Q: What does BLYP give for ZrNbFe2Co2 in Imm2 (remark: doubtful: it includes the strain energy of another functional's geometry)?
A: The ZrNbCo4–ZrNbFe4 mixing energy (F-43m endmembers as reference) is 0.146 meV/atom.

Q: What does r2SCAN+SOC give for the (10-10) surface of Y3PtPd2In3 in P-62m (6.6 Å film) (remark: doubtful: it includes the strain energy of another functional's geometry)?
A: The γ_surf is 1.36 J m⁻².

Task: estimate the HSE06@PBE result for the (100) surface of rutile GeO2 in P42/mnm (4.4 Å film).
Answer: calculated lowest direct bandgap 4.502 eV
In the lab, bulk GeO2 (rutile, P42/mnm) shows a band gap of 4.68 eV.

Task: estimate the r2SCAN+rVV10 result for FeAuZn in P4/nmm.
Answer: magnetic moment per atom 0.88 μB per atom

Task: estimate the DFT (PBEsol) result for the (11-20) face of VCoSi in P63mc (3.9 Å film).
Answer: DOS near E_F (about ±0.2 eV) 1.049 states/eV per atom

Task: estimate the HSE06 hybrid DFT result for the (10-10) face of La3Pd2CuAl3 in P-62m (6.3 Å film).
Answer: work function Φ 2.46 eV

Task: estimate the r2SCAN+SOC result for an Y dopant on a Mo site (Y_Mo) in A15 Mo3Ge in Pm-3n (1 in 24).
Answer: DOS near E_F (about ±0.4 eV) 0.478 states/eV per atom

Q: What does AM05 give for VCo3Ga2 in P4/mmm?
A: The DOS near E_F (about ±0.2 eV) is 0.734 states/eV per atom.

Task: estimate the HSE06 hybrid DFT result for a Ti dopant on a Cu site (Ti_Cu) (site 1 of 2) in Cu3PSe4 in Pmn21 (1 in 12).
Answer: calculated largest energy gap near the Fermi level 0.362 eV and calculated energy gap between occupied and unoccupied states 0.000 eV
As measured, undoped Cu3PSe4 (Pmn21) has a band gap of 1.35 eV (optical band gap).

Q: What does HSE06 hybrid DFT give for the neutral Ag vacancy (V_Ag) in Sc4Ag2ZnAl in R-3m (32-atom cell)?
A: The DOS near E_F (about ±0.4 eV) is 0.553 states/eV per atom.

Task: estimate the HSE06 hybrid DFT result for a Ta dopant on a Pt site (Ta_Pt) in L12 Pt3Ag (1 in 24).
Answer: substitution energy E_sub -2.81 eV

Q: What does DFT (PBEsol) give for the (11-20) face of LaRuSbO6 in P312 (10.5 Å film)?
A: The magnetic moment per atom is 0.11 μB per atom.